First-principles data

With LDA, we obtain for titanium arsenide (TiAs) (P6₃/mmc) (at p = 7.5 GPa) a volume of 16 Å³/atom.

Calculations on magnesium orthosilicate (Mg₂SiO₄) (Cmc2₁) (ε_biax = +2.4% in the (001) plane, all other strains zero) with PBEsol (remark: without LO-TO splitting) yield a highest zone-center phonon frequency of 854 cm-1. As measured, unstrained Mg2SiO4 (Fd-3m) has a highest zone-centre phonon of 834 cm⁻¹ (Raman).

Calculations on CaIn₂PbI₃Br₃ (P1) with LDA (remark: doubtful: it relaxed to a cell whose proportions differ from the given one's by over 8%) yield a mean electron effective mass of 0.71 m_e.

Calculations on HgZn4Se4Te (Imm2) with Stillinger-Weber (force field) yield a shear modulus (Hill average) of 27.38 GPa, a Young's modulus (Hill average) of 72.31 GPa, a Poisson's ratio (Hill average) of 0.320, a longitudinal speed of sound in a polycrystal of 4.147 km/s, a transverse speed of sound in a polycrystal of 2.132 km/s and an elastic Debye temperature of 243.2 K.

With r2SCAN, we obtain for BeZn2Te3 (Cc) a formation energy of -0.5 eV/atom.

With HSE06, we obtain for Rb₃Cr₃SeS₅ (Cm) a volume of 22 Å³/atom.

With PET-OMat-S (machine-learned potential), we obtain for bismuth tetroxide (BiO₂) (C2/c) (-2.4% [100] uniaxial strain, lateral dimensions fixed) (remark: without LO-TO splitting) a highest zone-center phonon frequency of 647 cm-1.

Calculations on NbW2Si6 (C222) with LDA yield a volume of 13 Å³/atom.

Calculations on platinum(IV) oxide (PtO₂) (P6₃mc) ((0001)-plane biaxial strain: -1%) with rev-vdW-DF2 yield a theoretical smallest direct gap of 1.841 eV.

Calculations on WRu3 (Pm-3m) with r2SCAN yield a formation energy of 0.0 eV/atom.

Calculations on Lu6Al2O (Fm-3m) with HSE06 yield a volume of 23 Å³/atom.

With LAK, we obtain for the lead magnesium sulfide Pb₄MgS₅ (R3̄m) (at p = 1 GPa) a theoretical smallest direct gap of 1.299 eV.